* orthorhombic CSe2 (space group Pbcn, No. 60): PBEsol+D3(BJ) harmonic mean of the directional hole effective masses 1.023 m_e
* orthorhombic Co2TaY2 (space group Immm, No. 71): SevenNet-0 (machine-learned potential) (remark: without LO-TO splitting) top zone-centre optical mode 185 cm⁻¹
* CuPtAgAl (space group F-43m): PET-OMat-S (machine-learned potential) lowest q = 0 optical phonon frequency ν_opt (minus sign if imaginary) 126.6 cm⁻¹
* monoclinic ZnAg2SiO4 (space group Pc, No. 7), +1.5% (010) biaxial strain: DFT (PBEsol) cell volume per atom 12.9 Å³ per atom [observed: unstrained ZnAg2SiO4 (Pc): volume = 12.98 Å³/atom (diffraction)]